Calculated properties

At the r2SCAN level, Mg₂SnGeO₆ (R3) shows a crystallographic density D_x of 5.336 g/cm³, an average nearest-neighbor distance ⟨d_NN⟩ of 1.952 Å, a lattice parameter a of 5.117 Å, a length of lattice vector c of 13.83 Å, an average distance between Ge and its 6 nearest neighbours of 1.925 Å and an average distance between Sn and its 6 nearest neighbours of 2.072 Å.
According to r2SCAN, La7Al (Fm-3m) has a crystallographic density D_x of 6.258 g/cm³, an average nearest-neighbor distance ⟨d_NN⟩ of 3.606 Å, a lattice parameter a of 10.20 Å and a mean Al-site bond distance (CN = 12) of 3.606 Å.
At the r2SCAN level, Mg₃HgS₄ (P4̄3m) ((110)-plane biaxial strain: +2%) shows a crystallographic density D_x of 3.481 g/cm³, an average nearest-neighbor distance ⟨d_NN⟩ of 2.477 Å, a shortest S–X distance (X in the first shell) of 2.462 Å, a longest S–neighbour distance in the first coordination sphere of 2.584 Å and an out-of-plane strain normal to (110) of -1.764 %.
At the r2SCAN level, AgHf₂Ti (P4/mmm) shows a crystallographic density D_x of 10.90 g/cm³, an average nearest-neighbor distance ⟨d_NN⟩ of 2.981 Å, a lattice parameter a of 3.097 Å, a length of lattice vector c of 8.145 Å and a mean Ag-site bond distance (CN = 12) of 3.039 Å.
At the r2SCAN level, MoV₄ (I4/m) shows a crystallographic density D_x of 7.264 g/cm³, an average nearest-neighbor distance ⟨d_NN⟩ of 2.597 Å, a lattice parameter a of 6.737 Å, a length of lattice vector c of 3.019 Å and a mean V-site bond distance (CN = 14) of 2.784 Å.
According to r2SCAN, NbVW (I4mm) has a crystallographic density D_x of 11.57 g/cm³, an average nearest-neighbor distance ⟨d_NN⟩ of 2.689 Å, a lattice parameter a of 3.140 Å, a length of lattice vector c of 9.539 Å and a mean Nb-site bond distance (CN = 8) of 2.772 Å.
At the r2SCAN level, Au₂AgZn₄ (R3̄m) shows a crystallographic density D_x of 10.93 g/cm³, an average nearest-neighbor distance ⟨d_NN⟩ of 2.591 Å, a lattice parameter a of 4.383 Å, a length of lattice vector c of 20.91 Å and a mean Ag-site bond distance (CN = 14) of 2.879 Å.
At the r2SCAN level, GeSi₇ (P3m1) shows a crystallographic density D_x of 2.735 g/cm³, an average nearest-neighbor distance ⟨d_NN⟩ of 2.362 Å, a lattice parameter a of 3.850 Å, a length of lattice vector c of 12.74 Å and a mean Ge-site bond distance (CN = 4) of 2.385 Å.
At the r2SCAN level, Fe4SbAs (Imma) shows a crystallographic density D_x of 7.613 g/cm³, an average nearest-neighbor distance ⟨d_NN⟩ of 2.507 Å, a lattice parameter a of 5.569 Å, a cell parameter along the b axis of 5.570 Å, a length of lattice vector c of 11.81 Å and an average distance between As and its 9 nearest neighbours of 2.674 Å.
At the r2SCAN level, SnC3Si6 (Cm) shows a crystallographic density D_x of 3.543 g/cm³, an average nearest-neighbor distance ⟨d_NN⟩ of 1.924 Å, a lattice parameter a of 11.69 Å, a cell parameter along the b axis of 3.447 Å, a length of lattice vector c of 8.598 Å and a β (conventional cell) of 119.0 degrees.
At the r2SCAN level, Ti₂Cu (I4/mmm) shows a crystallographic density D_x of 5.799 g/cm³, an average nearest-neighbor distance ⟨d_NN⟩ of 2.691 Å, a lattice parameter a of 2.920 Å, a length of lattice vector c of 10.70 Å and a mean Ti-site bond distance (CN = 12) of 2.805 Å. Experimentally, Ti2Cu (I4/mmm) has a = 2.944, c = 10.786 Å.
According to r2SCAN, BaSrZnAs2 (Cmc21) has a crystallographic density D_x of 5.061 g/cm³, an average nearest-neighbor distance ⟨d_NN⟩ of 2.834 Å, a lattice parameter a of 4.423 Å, a cell parameter along the b axis of 17.16 Å, a length of lattice vector c of 7.613 Å and an average first-shell bond length around the As site of 2.999 Å.
According to r2SCAN, W₄Ni₃ (P6/mmm) has a crystallographic density D_x of 16.12 g/cm³, an average nearest-neighbor distance ⟨d_NN⟩ of 2.472 Å, a lattice parameter a of 4.726 Å, a length of lattice vector c of 4.854 Å and an average first-shell bond length around the W site of 2.809 Å.
At the r2SCAN level, NaGaGeSeS₃ (P1) shows a crystallographic density D_x of 3.217 g/cm³, an average nearest-neighbor distance ⟨d_NN⟩ of 2.326 Å, a lattice parameter a of 6.152 Å, a cell parameter along the b axis of 6.190 Å, a length of lattice vector c of 6.313 Å and an average distance between S and its 2 nearest neighbours of 2.254 Å.
According to r2SCAN, CdHgSTe (Pm) has a crystallographic density D_x of 6.476 g/cm³, an average nearest-neighbor distance ⟨d_NN⟩ of 2.640 Å, a lattice parameter a of 6.195 Å, a cell parameter along the b axis of 4.426 Å, a length of lattice vector c of 8.840 Å and a β (conventional cell) of 90.15 degrees.
According to r2SCAN, Ti₂WNbC₄ (P4mm) has a crystallographic density D_x of 8.335 g/cm³, an average nearest-neighbor distance ⟨d_NN⟩ of 2.132 Å, a lattice parameter a of 3.100 Å, a length of lattice vector c of 8.718 Å and a mean W-site bond distance (CN = 6) of 2.189 Å.
According to HSE06, CsMgBeF₅ (P1) has a crystallographic density D_x of 2.822 g/cm³, an average nearest-neighbor distance ⟨d_NN⟩ of 1.798 Å, a lattice parameter a of 5.006 Å, a cell parameter along the b axis of 5.008 Å, a length of lattice vector c of 7.035 Å and an average first-shell bond length around the F site of 1.603 Å.
At the r2SCAN level, LuAu₄In (Cmmm) shows a crystallographic density D_x of 15.50 g/cm³, an average nearest-neighbor distance ⟨d_NN⟩ of 2.939 Å, a lattice parameter a of 5.078 Å, a cell parameter along the b axis of 8.991 Å, a length of lattice vector c of 5.056 Å and a mean Lu-site bond distance (CN = 10) of 2.955 Å.
According to HSE06, orthorhombic perovskite MgTiO₃ (Pnma) has a crystallographic density D_x of 4.088 g/cm³, an average nearest-neighbor distance ⟨d_NN⟩ of 1.963 Å, a lattice parameter a of 5.254 Å, a cell parameter along the b axis of 7.384 Å, a length of lattice vector c of 5.033 Å and a mean Ti-site bond distance (CN = 6) of 1.948 Å. In experiments on MgTiO3 (geikielite, ilmenite type, R-3), the density is 3.896 g/cm³ (299 K, X-ray diffraction).
According to r2SCAN+rVV10, HfZr₂Se₆ (P3̄1m) has a crystallographic density D_x of 6.044 g/cm³, an average nearest-neighbor distance ⟨d_NN⟩ of 2.674 Å, a lattice parameter a of 6.540 Å, a length of lattice vector c of 6.192 Å and an average distance between Zr and its 6 nearest neighbours of 2.691 Å.
According to r2SCAN, YTlGeCl₆ (P312) has a crystallographic density D_x of 3.360 g/cm³, an average nearest-neighbor distance ⟨d_NN⟩ of 2.714 Å, a lattice parameter a of 6.938 Å, a length of lattice vector c of 6.860 Å and a mean Cl-site bond distance (CN = 2) of 2.659 Å.
According to r2SCAN, BaO (P4₂/mnm) has a crystallographic density D_x of 4.720 g/cm³, an average nearest-neighbor distance ⟨d_NN⟩ of 2.572 Å, a lattice parameter a of 6.949 Å, a length of lattice vector c of 4.469 Å and a mean Ba-site bond distance (CN = 4) of 2.573 Å. When BaO (halite type, Fm-3m) is measured, the density is 6.02 g/cm³.
According to r2SCAN, Mo₃W₂Ru (P4/mmm) has a crystallographic density D_x of 13.53 g/cm³, an average nearest-neighbor distance ⟨d_NN⟩ of 2.705 Å, a lattice parameter a of 3.141 Å, a length of lattice vector c of 9.410 Å and a mean Mo-site bond distance (CN = 8) of 2.719 Å.
According to r2SCAN, Ag₄SrAs₂ (R3̄m) has a crystallographic density D_x of 7.560 g/cm³, an average nearest-neighbor distance ⟨d_NN⟩ of 2.766 Å, a lattice parameter a of 4.576 Å, a length of lattice vector c of 24.30 Å and an average first-shell bond length around the Ag site of 2.872 Å. In experiments on it, a = 4.556 Å (single crystal, single-crystal X-ray diffraction).
According to r2SCAN, In₄AlSbP₄ (Imm2) has a crystallographic density D_x of 4.620 g/cm³, an average nearest-neighbor distance ⟨d_NN⟩ of 2.510 Å, a lattice parameter a of 4.223 Å, a cell parameter along the b axis of 20.92 Å, a length of lattice vector c of 5.956 Å and an average distance between Sb and its 4 nearest neighbours of 2.713 Å.
According to r2SCAN+D3(BJ), W₂Se₃Te (Cm) has a crystallographic density D_x of 9.257 g/cm³, an average nearest-neighbor distance ⟨d_NN⟩ of 2.560 Å and an average distance between Se and its 3 nearest neighbours of 2.534 Å.
According to r2SCAN, Fe₂Co₃Pd (P4mm) has a crystallographic density D_x of 9.054 g/cm³, an average nearest-neighbor distance ⟨d_NN⟩ of 2.457 Å, a lattice parameter a of 2.798 Å, a length of lattice vector c of 9.252 Å and a mean Pd-site bond distance (CN = 12) of 2.696 Å.
At the PBEsol level, Zn₂ScPd₂ (C2/m) shows a crystallographic density D_x of 8.354 g/cm³, an average nearest-neighbor distance ⟨d_NN⟩ of 2.611 Å, a lattice parameter a of 7.599 Å, a cell parameter along the b axis of 4.480 Å, a length of lattice vector c of 4.899 Å and a β (conventional cell) of 112.1 degrees.
At the HSE06 level, K₄Li₄SeSTe₂ (I4mm) shows a crystallographic density D_x of 2.876 g/cm³, an average nearest-neighbor distance ⟨d_NN⟩ of 2.879 Å, a lattice parameter a of 6.528 Å, a length of lattice vector c of 14.92 Å, an average distance between Se and its 4 nearest neighbours of 2.736 Å and an average distance between S and its 4 nearest neighbours of 2.564 Å.
At the r2SCAN+rVV10 level, BiBr₃ (C2/m) shows a crystallographic density D_x of 5.282 g/cm³, an average nearest-neighbor distance ⟨d_NN⟩ of 2.873 Å, a lattice parameter a of 7.135 Å, a cell parameter along the b axis of 12.34 Å, a length of lattice vector c of 6.825 Å and a β (conventional cell) of 110.2 degrees. In the lab, BiBr3 (P21/c) shows a density of 5.7 g/cm³ (298 K).
At the r2SCAN+D3(BJ) level, AlGa₃TeSe₂S (Pm) shows a crystallographic density D_x of 4.472 g/cm³, an average nearest-neighbor distance ⟨d_NN⟩ of 2.423 Å, a lattice parameter a of 6.540 Å, a cell parameter along the b axis of 3.802 Å, a length of lattice vector c of 8.546 Å and a β (conventional cell) of 104.6 degrees.
According to HSE06, BaSr₂S₃ (Immm) has a crystallographic density D_x of 3.659 g/cm³, an average nearest-neighbor distance ⟨d_NN⟩ of 2.941 Å, a lattice parameter a of 4.269 Å, a cell parameter along the b axis of 5.825 Å, a length of lattice vector c of 14.92 Å and a mean Sr-site bond distance (CN = 5) of 2.905 Å.